Computed values

YIr [P2<sub>1</sub>3, cubic], no spin; r2SCAN; crystallographic density D<sub>x</sub> 11.21 g/cm3; atomisation energy per atom 6.20 eV/atom
BaCd<sub>2</sub>GeSi [I4mm, tetragonal]; r2SCAN; crystallographic density D<sub>x</sub> 6.29 g/cm3; energy above the convex hull of competing phases 25 meV per atom; atomisation energy per atom 2.91 eV/atom; total DOS at the Fermi energy 0.15 per eV per atom
trisodium orthovanadate [P-43m, cubic], temperature: 300; r2SCAN; highest principal lattice thermal conductivity (LTC) at 300 K from an r2SCAN phonon BTE calculation 6.83 W/mK; lattice contribution to the thermal conductivity along the least conducting axis at 300 K, calculated by solving the BTE with the r²SCAN functional 6.83 W/mK; κ<sub>L</sub>,max/κ<sub>L</sub>,min at 300 K (r2SCAN, BTE) 1.00; direction-averaged phonon thermal conductivity of the isotopically pure crystal at 300 K from the Boltzmann transport equation with r2SCAN 6.83 W/mK; mean relative phonon linewidth at 300 K (BTE, r2SCAN) 2.0 %; r2SCAN BTE coherent share of κ<sub>lat</sub> at 300 K 5 %
MgGe2O4 [P2/m]; r2SCAN; magnetic moment 0.00 μB/atom
SrBi<sub>2</sub>S<sub>4</sub> [R-3m, rhombohedral]; r2SCAN+rVV10; crystallographic density D<sub>x</sub> 5.67 g/cm3; energy above the convex hull of competing phases 63 meV per atom; atomisation energy per atom 3.75 eV/atom
ScTi<sub>3</sub>N<sub>4</sub> [Pm-3m, cubic]; r2SCAN; solar absorptivity of a planar surface 32 %; plasmonic quality factor −ε<sub>1</sub>/ε<sub>2</sub> at 633 nm 2.71; 633 nm reflectivity 77 %; reflectance difference between polarizations at 633 nm 0 points; intermediate-to-maximum principal plasma frequency ratio 1
Zn4HgNa [#187]; r2SCAN; E<sub>form</sub> -0.04 eV/atom
xenotime yttrium(III) phosphate [I4<sub>1</sub>/amd, tetragonal], element: Y; a learned potential, harmonic, on a structure that the potential relaxed and DFT didn't; frequency of the softest zone-centre optic mode with a machine-learning interatomic potential (negative when imaginary) 116 cm⁻¹; maximum phonon frequency at Γ from a machine-learned interatomic potential (no NAC) 1081 cm⁻¹; lowest cell-doubling zone-boundary phonon frequency (MLIP, imaginary modes shown as negative) 71 cm⁻¹; frequency of the most unstable phonon mode with a machine-learned interatomic potential (negative, or 0 if all modes are stable) 0 cm⁻¹; MLIP maximum phonon frequency 1221 cm⁻¹; first moment of the normalised phonon DOS from a machine-learned potential 497 cm⁻¹; vs measured: highest zone-centre phonon = 1058 cm⁻¹ (Raman)
Na2Pd4CdIn [P4/mmm]; r2SCAN; atomic volume 17.0 Å^3/atom
TlInCl<sub>2</sub> [Pmma, orthorhombic]; r2SCAN+rVV10; m<sub>e</sub>* 0.34 m_0
LiY<sub>2</sub>Si<sub>2</sub> [P4/mbm, tetragonal], compare: mixture; BEEF-vdW against the same mixture; reaction energy for formation from competing phases with the BEEF-vdW functional 53 meV per atom
Li<sub>3</sub>Co<sub>5</sub>O<sub>10</sub> [C2/m, monoclinic]; r2SCAN+U; magnetic moment 0.00 μB/atom
Cs<sub>2</sub>Pb<sub>2</sub>Te<sub>3</sub> [R32, rhombohedral]; r2SCAN; crystallographic density D<sub>x</sub> 4.44 g/cm3; energy above the convex hull of competing phases 141 meV per atom; atomisation energy per atom 2.68 eV/atom
Ca<sub>3</sub>PbS [Pm-3m, cubic]; r2SCAN; atomic volume 30.1 Å^3/atom
SrIn<sub>2</sub>Sn<sub>2</sub> [C2/m, monoclinic]; r2SCAN, from the optical spectrum; free-carrier plasma energy 6.05 eV
Ir3AgZn2Al2 [P4/mmm], no spin; r2SCAN; atomic volume 14.0 Å^3/atom